With DFT-HSE06, we obtain for UPSe [P4/nmm, no. 129] (+0.8% [001] uniaxial strain) a density of states within about 0.2 eV of the Fermi energy of 0.269 states/eV per atom, a spin polarization near E_F of 31.13 %, a maximum site-projected spin moment of 2.001 μ_B, an E_strain of 0.443 meV per atom and a uniaxial stress (+ tensile, − compressive) of 0.727 GPa. In the lab, unstrained UPSe (P4/nmm) shows an ordered moment of 1.35 μB (for U, 4 K, neutron powder diffraction).
Calculations on Al₃P₂Sb [Immm, no. 71] with MVS yield a density of states within about 0.2 eV of the Fermi energy of 0.174 states/eV per atom.
With HSE06+D3(BJ), we obtain for SnMo3S2Se4Te2 [P3m1] a calculated E_gap of 0.0 eV.
With revTPSS, we obtain for BaP3 [P21/c] a median optical transition energy of 3.941 eV.